Simulation summary

crystal; space group; case; theory; remark; result; measured
CaB2Te4; Cccm; -; SevenNet-0 (machine-learned potential); -; wavenumber of the lowest-lying optical phonon at the Brillouin zone centre (negative if imaginary) 37.36 cm^-1; -
Au₄Mg₂Se₃S₅; P1; -; optPBE-vdW; -; calculated bandgap 0.6 eV; -
Al₃PAsSb; C222; -; optB88-vdW; doubtful: it includes the strain energy of another functional's geometry; enthalpy of formation -0.5 eV per atom; -
In₂CdPt₉; P-3m1; -; HSE06; without LO-TO splitting; highest Γ-point phonon frequency 187 cm^-1; -
SrClBr; P4/nmm; -; HSE06+BSE; -; n(589 nm) with excitonic effects 1.939; -
TaGaO₄; Cmmm; -; vdW-DF2; -; wavenumber of the lowest-lying optical phonon at the Brillouin zone centre (negative if imaginary) 76.44 cm^-1; -
AuLiCs₂F₆; I4/mmm; -; HSE06; -; calculated E_g (direct) 3.884 eV; -
ZnAuCsTe₂; Cmme; -; rev-vdW-DF2; -; enthalpy of formation -0.6 eV per atom; -
Al₂GaSb₃; Cmc2₁; -; PET-MAD-S 1.6 (machine-learned potential); -; "average lattice thermal conductivity at room temperature 31.34 W m-1 K-1; orientation-averaged phonon thermal conductivity at room temperature for isotopically pure material 31.93 W m-1 K-1"; -
ZrTeSe₄; C2/m; -; sX-LDA; -; average electron effective mass 0.14 m_0; -
HP1-SiS2; P21/c; -; rVV10; -; calculated bandgap 2.9 eV; -
monoclinic ZrO₂; -; uniaxial [010] strain of -2.4%; PBEsol0; -; calculated E_g (direct) 6.143 eV; unstrained ZrO2 (monoclinic, P21/c): smallest direct gap = 5.3 eV (electron energy loss spectroscopy)
Cs2SeCl4Br2; I4/mmm; -3% biaxial strain in the (001) plane; HSE06; -; calculated E_g (direct) 3.212 eV; -
MoWN; C2/m; -; LDA; -; electronic density of states near the Fermi level (within about 0.2 eV) 0.539 states/eV per atom; -
KB₃S₅; P1; -; DD-PBE0; -; calculated bandgap 4.4 eV; -
Al₃La₂Ge; Pmm2; -; r2SCAN; -; "electron-phonon coupling strength λ 0.360; electronic mean free path ℓ at room temperature 6.302 nm"; -
AgCu₃InMg; R3m; -; HSE06; -; average volume per atom 16 Å³/atom; -
TiNb2; I4/mmm; -; rev-vdW-DF2; -; electronic density of states near the Fermi level (within about 0.4 eV) 1.582 states/eV per atom; -
Zn₂Pt₂CuLa; Cccm; -; SevenNet-0 (machine-learned potential); -; Debye temperature from elastic wave velocities 217.5 K; -
VTiGe; Pmm2; -; SevenNet-0 (machine-learned potential); doubtful: it relaxed to a cell whose proportions differ from the given one's by over 8%; enthalpy of formation -0.4 eV per atom; -
HfGaAs; P4/nmm; -; r2SCAN+SOC; -; average volume per atom 19 Å³/atom; -
CaLiAs; P6₃/mmc; -; r2SCAN; -; average volume per atom 21 Å³/atom; -
CdZnLa₂; Pmm2; -; optB88-vdW; -; "electronic density of states near the Fermi level (within about 0.2 eV) 1.026 states/eV per atom; mean Fermi velocity ⟨v_F⟩ 2.856 10⁵ m/s"; -
LaPdAuAg; R3m; -; r2SCAN; -; average volume per atom 22 Å³/atom; -